{"compound": "TeGeO4", "space_group": "Cmmm", "method": "PBEsol", "formation energy [eV/atom]": -1.24}
{"compound": "TiVNbCo9", "space_group": "P4mm", "method": "MACE-MPA-0 (machine-learned potential)", "remark": "without LO-TO splitting", "highest zone-center phonon [cm-1]": 280}
{"compound": "AlB3N2As2", "space_group": "P3m1", "method": "r²SCAN+rVV10", "density [g/cm³]": 3.906, "mean distance to the nearest neighbour [Å]": 1.902, "lattice constant a [Å]": 2.620, "lattice constant c [Å]": 16.97, "mean distance from the As site to its first shell of neighbours [Å]": 2.666}
{"compound": "Li4SrSe2I2", "space_group": "P4/mmm", "system": "uniaxial [110] strain of +1%", "method": "PBE", "hole mass (harmonic mean over directions) [m_e]": 0.691}
{"compound": "ordered In0.5Ga0.5P", "space_group": "Cm", "system": "(001) biaxial strain, ε = -0.5%", "method": "PBEsol", "energy relative to the unstrained cell [meV/atom]": 0.506, "mean in-plane stress, positive in tension [GPa]": -0.660}
{"compound": "Al4ZrC4", "space_group": "P-3m1", "system": "uniaxial [1-100] strain of -1%", "method": "r²SCAN", "mean transverse strain [%]": 0.224}
{"compound": "rhombohedral lanthanum aluminium oxide", "system": "(0001) biaxial strain, ε = +1%", "method": "PET-OMat-S+D3(BJ) (machine-learned potential)", "remark": "without LO-TO splitting", "highest zone-center phonon [cm-1]": 735}
{"compound": "ordered Si0.375Ge0.625", "space_group": "P-43m", "method": "B3PW91", "calculated band gap [eV]": 1.43}
{"compound": "PdRuNi2Ge2Si2", "space_group": "Pm", "system": "at 10 gigapascals", "method": "PBE", "lattice constant a [Å]": 6.123, "lattice constant b [Å]": 3.080, "lattice constant c [Å]": 11.20, "density [g/cm³]": 8.275, "mean distance to the nearest neighbour [Å]": 2.346, "shortest distance from Ni to its first shell of neighbours [Å]": 2.283}
{"compound": "Fe4CoNi", "space_group": "Pm", "method": "r²SCAN", "calculated band gap [eV]": 0.00}
{"compound": "Sr2PbSnO6", "space_group": "I4/m", "method": "mBJ", "calculated band gap [eV]": 1.86}
{"compound": "Ge2InSbTe5", "space_group": "P3m1", "system": "uniaxial [1-100] strain of +0.8%", "method": "r²SCAN+rVV10", "volume [Å³/atom]": 29.8}
{"compound": "ordered InAs0.25Sb0.75", "space_group": "Cmmm", "method": "PBE", "volume [Å³/atom]": 27.0}
{"compound": "SnSi3CGe3", "space_group": "Cm", "system": "uniaxial [010] strain of +1.5%", "method": "HSE06", "calculated band gap [eV]": 0.00}
{"compound": "sinoite (disilicon dinitride oxide)", "system": "uniaxial [100] strain of +2.4%", "method": "PET-MAD-S 1.6+D3(BJ) (machine-learned potential)", "energy relative to the unstrained cell [meV/atom]": 5.907, "uniaxial stress, positive in tension [GPa]": 6.732}
{"compound": "ZrTi5N6", "space_group": "C2/m", "system": "+2% biaxial strain in the (001) plane, other dimensions held", "method": "GFN1-xTB (tight binding)", "energy relative to the unstrained cell [meV/atom]": 12.46, "mean in-plane stress, positive in tension [GPa]": 9.675}
{"compound": "WMoO6", "system": "sheet", "method": "rVV10", "remark": "doubtful", "ionization potential [eV]": 8.34}
{"compound": "2H-carborundum", "system": "uniaxial [1-100] strain of -3%, laterally clamped", "method": "PBE", "mean distance to the nearest neighbour [Å]": 1.861, "shortest distance from Si to its first shell of neighbours [Å]": 1.861, "longest distance from Si to its first shell of neighbours [Å]": 1.898}
{"compound": "TaTi2VSi4", "space_group": "Pmm2", "method": "PET-OMAD-S (machine-learned potential)", "remark": "doubtful: it relaxed to a cell whose proportions differ from the given one's by over 8%", "bulk modulus [GPa]": 150}
{"compound": "yttrium(III) phosphide", "space_group": "Fm-3m", "method": "CHGNet 0.3.0 (machine-learned potential)", "bulk modulus [GPa]": 89}
{"compound": "Fe3SO6", "space_group": "R3", "method": "PBEsol", "formation energy [eV/atom]": -1.02}
{"compound": "TbNi9Si4", "space_group": "I4/mcm", "method": "PBE", "formation energy [eV/atom]": -0.59}
{"compound": "Cd5HgS6", "space_group": "P3m1", "method": "PBEsol", "volume [Å³/atom]": 24.8}
{"compound": "PtFe3", "space_group": "R-3m", "expt.": "PtFe3 (Cu3Au (L1_2) type, ordered, Pm-3m): saturation moment per atom 2.2 μB (extrapolated to 0 K, magnetization)", "method": "PBE", "magnetic moment [μB/atom]": 2.11}
{"compound": "Zn2PCl", "system": "sheet", "method": "PBE", "remark": "doubtful", "electron affinity [eV]": 3.68}
{"compound": "Mn2GaAlGe2", "space_group": "P4mm", "system": "-1.6% biaxial strain in the (110) plane", "method": "PBEsol", "lattice constant a [Å]": 3.870, "lattice constant c [Å]": 5.700, "density [g/cm³]": 6.847, "mean distance to the nearest neighbour [Å]": 2.478, "shortest distance from Ge to its first shell of neighbours [Å]": 2.468, "longest distance from Ge to its first shell of neighbours [Å]": 2.777}
{"compound": "CsTlBr3", "space_group": "Pm-3m", "system": "uniaxial [110] strain of -3%", "method": "PBE", "density of states within about 0.2 eV of the Fermi level [states/eV per atom]": 0.239, "energy relative to the unstrained cell [meV/atom]": 1.948, "uniaxial stress, positive in tension [GPa]": -0.510}
{"compound": "Hf3GeSi2N8", "space_group": "Pm", "method": "RPBE", "calculated smallest direct gap [eV]": 2.090}
{"compound": "Pd3Nb2S8", "space_group": "Pbam", "method": "PBEsol", "hole mass (harmonic mean over directions) [m_e]": 0.742}
{"compound": "Sn2SSe3", "space_group": "P-3m1", "system": "+1% biaxial strain in the (0001) plane, other dimensions held", "method": "LDA", "electron effective mass [m_e]": 0.33}
{"compound": "elemental selenium", "space_group": "C2/m", "method": "PBE", "mean distance from the Se site to its 6 nearest neighbours [Å]": 2.866}
{"compound": "pyrite-type ruthenium ditelluride", "expt.": "volume 21.75 Å³/atom (diffraction)", "method": "revPBE", "volume [Å³/atom]": 23.0}